thallium oxyfluoride in #31 was studied in HSE06, where its calculated E_gap equals 0.82 eV. Sn9Si16O30S20 in #8 was studied in r2SCAN+rVV10, where its calculated E_gap equals 1.77 eV. Within DD-RSH-CAM, calcium carbide in #139 is found to have a calculated E_gap of 3.83 eV. palladium metaarsenate in #162 was studied in r2SCANh, where its calculated E_gap equals 3.17 eV. K2CoO3 in #63 was studied in r²SCAN, where its calculated E_gap equals 1.38 eV. C12N2Br2F8 in #15 was studied in r2SCAN+rVV10, where its calculated E_gap equals 1.94 eV. Within PBE, ZrNiPb in #216 is found to have a calculated E_gap of 0.38 eV. Within r²SCAN, LaRhN in #131 is found to have a calculated E_gap of 0.00 eV. Y2O2BrCl in R3m was studied in r²SCAN, where its calculated E_gap equals 4.18 eV. Within GW (G₀W₀@r2SCAN), lithium dihydrogen phosphate in #5 is found to have a calculated E_gap of 9.24 eV. Within r2SCANh, ScWO4 in P-1 is found to have a calculated E_gap of 1.89 eV. Within HSE06, Ba3PtSn in #62 is found to have a calculated E_gap of 0.29 eV. Within HSE06, calcium metaborate in #41 is found to have a calculated E_gap of 7.17 eV. Within r²SCAN, Li5CuO3 in Immm is found to have a calculated E_gap of 3.12 eV. zinc metaborate in #5 was studied in HSE06, where its calculated E_gap equals 5.87 eV. BiCdSe2Cl in #62 was studied in HSE06, where its calculated E_gap equals 2.26 eV. Within HSE06, Ca2HgWO6 in #14 is found to have a calculated E_gap of 3.13 eV. Within PBE, CsLiPb2 in Fd-3m is found to have a calculated E_gap of 0.00 eV. Co2MnF6 in #71 was studied in r2SCAN+rVV10, where its calculated E_gap equals 2.36 eV. Within DD-r2SCANH with spin-orbit coupling, rhombohedral barium titanate in #160 is found to have a calculated E_gap of 4.52 eV. In the lab, BaTiO3 (P4mm) shows a band gap of 3.1 eV (powder, diffuse reflectance). KNb(AsO4)2 in #15 was studied in r2SCAN+rVV10, where its calculated E_gap equals 2.99 eV. V2OsBe3 in #194 was studied in r²SCAN, where its calculated E_gap equals 0.00 eV. Cu2ZnCl4 in I-4 was studied in HSE06, where its calculated E_gap equals 3.21 eV. ZrTiSe4S2 in #6 was studied in HSE06, where its calculated E_gap equals 0.71 eV.